orthorhombic Y4IrTe (Pnma, no. 62); r²SCAN (remark: the magnetic order is undecided); maximum local magnetic moment 0.05 μ_B; magnetisation μ_0M 0.03 T; magnitude of the spin polarization at the Fermi level 0.00 %
rhombohedral nickel carbonate (NiCO3) (R-3c, no. 167); r²SCAN+U; maximum local magnetic moment 1.72 μ_B; magnetisation μ_0M 0.00 T; energy of the lowest non-ferromagnetic order relative to the ferromagnetic state -4 meV per magnetic atom; vs experiment: ordered moment 1.9 μB (for Ni, at 4.5 K, by neutron diffraction, on a powder)
orthorhombic MgCoNi (Cmcm, no. 63); r²SCAN; maximum local magnetic moment 1.82 μ_B; magnetisation μ_0M 0.62 T; magnitude of the spin polarization at the Fermi level 40 %; energy of the lowest non-ferromagnetic order relative to the ferromagnetic state 17 meV per magnetic atom
cubic strontium chromite; r²SCAN; maximum local magnetic moment 1.59 μ_B; magnetisation μ_0M 0.00 T; magnitude of the spin polarization at the Fermi level 0.00 %; energy of the lowest non-ferromagnetic order relative to the ferromagnetic state -78 meV per magnetic atom; vs experiment: SrCrO3 (tetragonal perovskite, P4/mmm): ordered moment 0.8 μB (for Cr, minority tetragonal phase)
cubic Nb3Fe20B6 (Fm-3m, no. 225); r²SCAN; maximum local magnetic moment 2.47 μ_B; magnetisation μ_0M 1.60 T; magnitude of the spin polarization at the Fermi level 55 %; energy of the lowest non-ferromagnetic order relative to the ferromagnetic state 152 meV per magnetic atom
tetragonal V5S4 (I4/m, no. 87); r²SCAN; maximum local magnetic moment 1.36 μ_B; magnetisation μ_0M 0.00 T; magnitude of the spin polarization at the Fermi level 0.00 %
barium monoferrite (BaFe2S4); r²SCAN; maximum local magnetic moment 3.17 μ_B; magnetisation μ_0M 0.00 T
LiNbO3-type nickel titanate; r²SCAN+U; maximum local magnetic moment 1.67 μ_B; magnetisation μ_0M 0.00 T; energy of the lowest non-ferromagnetic order relative to the ferromagnetic state -7 meV per magnetic atom; vs experiment: NiTiO3 (R-3): ordered moment 2.25 μB (powder, for Ni, neutron diffraction), saturation moment per atom 0.446 μB (in a saturating field, 1.5 K, pulsed-field magnetisation)